Computed values

formula & space group & system & functional & remark & result & measured \\
\hline
1T-niobium diselenide & - & (0001) in-plane biaxial strain of -0.5% & GFN1-xTB (tight binding) & - & near-Fermi-level density of states (DOS, window half-width ≈ 0.2 eV) 1.193 states/eV per atom; average v$_{F}$ 2.123 10⁵ m/s; ΔE vs. the undeformed cell 0.138 meV/atom; mean in-plane stress σ$_{∥}$ (positive = tensile) -0.482 GPa & - \\
2H-NbS2 & P63/mmc & at 8 GPa & GFN1-xTB (tight binding) & - & near-Fermi-level density of states (DOS, window half-width ≈ 0.2 eV) 1.262 states/eV per atom & - \\
cubic lanthanum titanium trioxide & - & at p = 3 GPa & rSCAN & - & near-Fermi-level density of states (DOS, window half-width ≈ 0.2 eV) 0.390 states/eV per atom & - \\
TaW$_{7}$ & P2/m, monoclinic & - & GGA-PBEsol & - & near-Fermi-level density of states (DOS, window half-width ≈ 0.2 eV) 0.403 states/eV per atom & - \\
Ag$_{3}$Sn & Pm-3m, cubic & at the lattice parameters of Pt$_{3}$Sn & GGA-PBE & - & near-Fermi-level density of states (DOS, window half-width ≈ 0.2 eV) 0.269 states/eV per atom; average v$_{F}$ 12.21 10⁵ m/s; VRH shear modulus G 43.11 GPa; E$_{VRH}$ 119.2 GPa; single-crystal elastic constant C11 205.6 GPa; single-crystal elastic constant C12 152.1 GPa & unstrained Ag3Sn (Pmmn): Young's modulus 78.9 GPa (nanoindentation) \\
Hf$_{2}$Si$_{3}$Ti$_{2}$V & Pm, monoclinic & (010) in-plane biaxial strain of -1.5% & GGA-PBE & - & near-Fermi-level density of states (DOS, window half-width ≈ 0.2 eV) 0.697 states/eV per atom; spin polarisation in the vicinity of the Fermi level 1.81 %; maximum site-projected spin moment 0.449 μB; ΔE vs. the undeformed cell 4.659 meV/atom; mean in-plane stress σ$_{∥}$ (positive = tensile) -3.014 GPa & - \\
GePb$_{2}$Sn & P3m1, trigonal & - & GGA-PBE & - & near-Fermi-level density of states (DOS, window half-width ≈ 0.2 eV) 0.600 states/eV per atom & - \\
N$_{5}$NbTi$_{4}$ & R-3m, rhombohedral & - & SCAN & - & near-Fermi-level density of states (DOS, window half-width ≈ 0.2 eV) 0.397 states/eV per atom & - \\
rock salt lanthanum antimonide & Fm-3m, cubic & +2% biaxial (001) strain at constant perpendicular cell length & GGA-PBE & doubtful & near-Fermi-level density of states (DOS, window half-width ≈ 0.2 eV) 0.122 states/eV per atom & - \\
CMoNZr & P4/mmm, tetragonal & at the lattice parameters of HfZrCN & GGA-PBEsol & - & near-Fermi-level density of states (DOS, window half-width ≈ 0.2 eV) 0.552 states/eV per atom; average v$_{F}$ 5.320 10⁵ m/s; VRH shear modulus G 137.1 GPa; E$_{VRH}$ 335.7 GPa; single-crystal elastic constant C11 390.9 GPa; single-crystal elastic constant C12 121.3 GPa & - \\
MoW & Cmmm, orthorhombic & -4.5% biaxial (001) strain at constant perpendicular cell length & LDA & - & near-Fermi-level density of states (DOS, window half-width ≈ 0.2 eV) 0.539 states/eV per atom; average v$_{F}$ 8.523 10⁵ m/s & - \\
NbSi$_{2}$Ti & Immm, orthorhombic & (001) in-plane biaxial strain of +1% & GGA-PBEsol & - & near-Fermi-level density of states (DOS, window half-width ≈ 0.2 eV) 0.476 states/eV per atom; average v$_{F}$ 5.430 10⁵ m/s; ΔE vs. the undeformed cell 1.633 meV/atom; mean in-plane stress σ$_{∥}$ (positive = tensile) 1.825 GPa & - \\
AsBrMnNi & P3m1, trigonal & at p = 4 GPa & GGA-PBEsol & - & near-Fermi-level density of states (DOS, window half-width ≈ 0.2 eV) 0.492 states/eV per atom; average v$_{F}$ 2.937 10⁵ m/s; spin polarisation in the vicinity of the Fermi level 44.50 %; maximum site-projected spin moment 3.174 μB & - \\
CuAl & Pm-3m & on the lattice of RhAl & GGA-PBEsol & - & near-Fermi-level density of states (DOS, window half-width ≈ 0.2 eV) 0.332 states/eV per atom; average v$_{F}$ 8.872 10⁵ m/s; single-crystal elastic constant C11 111.5 GPa; single-crystal elastic constant C12 123.2 GPa; single-crystal elastic constant C44 47.86 GPa & - \\
GeNi$_{2}$Pt$_{2}$Si$_{3}$ & Pm, monoclinic & - & AM05 & - & near-Fermi-level density of states (DOS, window half-width ≈ 0.2 eV) 0.252 states/eV per atom & - \\
Ge$_{2}$Si & I4/mmm, tetragonal & - & GGA-PBE & - & near-Fermi-level density of states (DOS, window half-width ≈ 0.2 eV) 0.469 states/eV per atom; average v$_{F}$ 10.81 10⁵ m/s; energy relative to the Pmn21 phase 414.1 meV/atom & - \\
CoMn & P-6m2, hexagonal & ε_[0001] = +1.5%, uniaxial & LDA (VWN) & - & near-Fermi-level density of states (DOS, window half-width ≈ 0.2 eV) 1.339 states/eV per atom; average v$_{F}$ 3.166 10⁵ m/s & - \\
LuYZrTa & Pmm2 & - & revTPSS & - & near-Fermi-level density of states (DOS, window half-width ≈ 0.2 eV) 1.047 states/eV per atom; average v$_{F}$ 2.426 10⁵ m/s & - \\
NbP$_{2}$Ta & P-6m2, hexagonal & - & r²SCAN & doubtful & near-Fermi-level density of states (DOS, window half-width ≈ 0.2 eV) 0.154 states/eV per atom & - \\
MnS & - & sheet & GGA-PBE & - & near-Fermi-level density of states (DOS, window half-width ≈ 0.2 eV) 0.619 states/eV per atom; spin polarisation in the vicinity of the Fermi level -21.05 %; maximum site-projected spin moment 1.343 μB & - \\
SrCu2O3 & Cmmm & -1.2% biaxial strain in the (010) plane & r²SCAN & - & near-Fermi-level density of states (DOS, window half-width ≈ 0.2 eV) 0.307 states/eV per atom; ΔE vs. the undeformed cell 2.457 meV/atom; mean in-plane stress σ$_{∥}$ (positive = tensile) -2.170 GPa & - \\
GePd$_{2}$Si & P2$_{1}$, monoclinic & (001) in-plane biaxial strain of -1.6% & rev-vdW-DF2 & - & near-Fermi-level density of states (DOS, window half-width ≈ 0.2 eV) 0.289 states/eV per atom & - \\
Cu$_{3}$NiPt$_{2}$ & P-3m1, trigonal & (0001) in-plane biaxial strain of +1% & GGA-PBE & - & near-Fermi-level density of states (DOS, window half-width ≈ 0.2 eV) 0.849 states/eV per atom; spin polarisation in the vicinity of the Fermi level -49.91 %; maximum site-projected spin moment 0.727 μB; ΔE vs. the undeformed cell 2.507 meV/atom; mean in-plane stress σ$_{∥}$ (positive = tensile) 3.055 GPa & - \\
Al$_{2}$CuPt & P2/m, monoclinic & - & PW91 & - & near-Fermi-level density of states (DOS, window half-width ≈ 0.2 eV) 0.324 states/eV per atom; average v$_{F}$ 7.364 10⁵ m/s & - \\